Computed values

Q: What does r2SCAN+D3(BJ)-ATM give for tetragonal Ag₂ZnSiO₄ (space group I4̄2m)?
A: The calculated Eg is 0.96 eV.

Q: What does DFT-r2SCAN give for rhombohedral PdAl (space group R3̄m)?
A: The calculated Eg is 0.00 eV.

Task: estimate the HSE06+D3(BJ) result for HfPt4Se9Te (space group P3m1) (+2.4% biaxial strain in the (0001) plane, other dimensions held).
Answer: calculated Eg 0.00 eV

Task: estimate the GW (G0W0@HSE06) result for Li3AgCl4 (space group R3m) (+2% biaxial strain in the (0001) plane, other dimensions held).
Answer: calculated Eg 5.55 eV

Q: What does DFT-HSE06 give for modderite (CoAs)?
A: The calculated Eg is 0.00 eV.
As measured, CoAs (Pnma) has a band gap of 0 eV (a metal, no gap).

Q: What does DFT-r2SCAN give for orthorhombic ordered Rb₀.₇₅K₀.₂₅I (space group Cmmm) (-3% biaxial strain in the (001) plane, other dimensions held)?
A: The calculated Eg is 4.58 eV.

Q: What does DD-r2SCANH give for monoclinic Li₂ThSnSe₄ (space group P2/m) (-3% biaxial strain in the (001) plane, other dimensions held)?
A: The calculated Eg is 1.20 eV.

Q: What does N12-SX give for tetragonal KLiCdTe₂ (space group I4̄m2)?
A: The calculated Eg is 2.25 eV.

Task: estimate the DFT-HSE06 result for monoclinic InAuI₂ (space group C2/m).
Answer: calculated Eg 1.26 eV

Q: What does DFT-r2SCAN give for orthorhombic Ca₂CdAsSb (space group Cmc2₁) (on the lattice of Ca2MgAsSb)?
A: The calculated Eg is 1.10 eV.

Task: estimate the DFT-HSE06 result for triclinic CdZnSi₂SbP₃ (space group P1).
Answer: calculated Eg 1.60 eV

Q: What does DFT-HSE06 give for tetragonal Nb₂GaSb₃ (space group P4̄m2)?
A: The calculated Eg is 0.00 eV.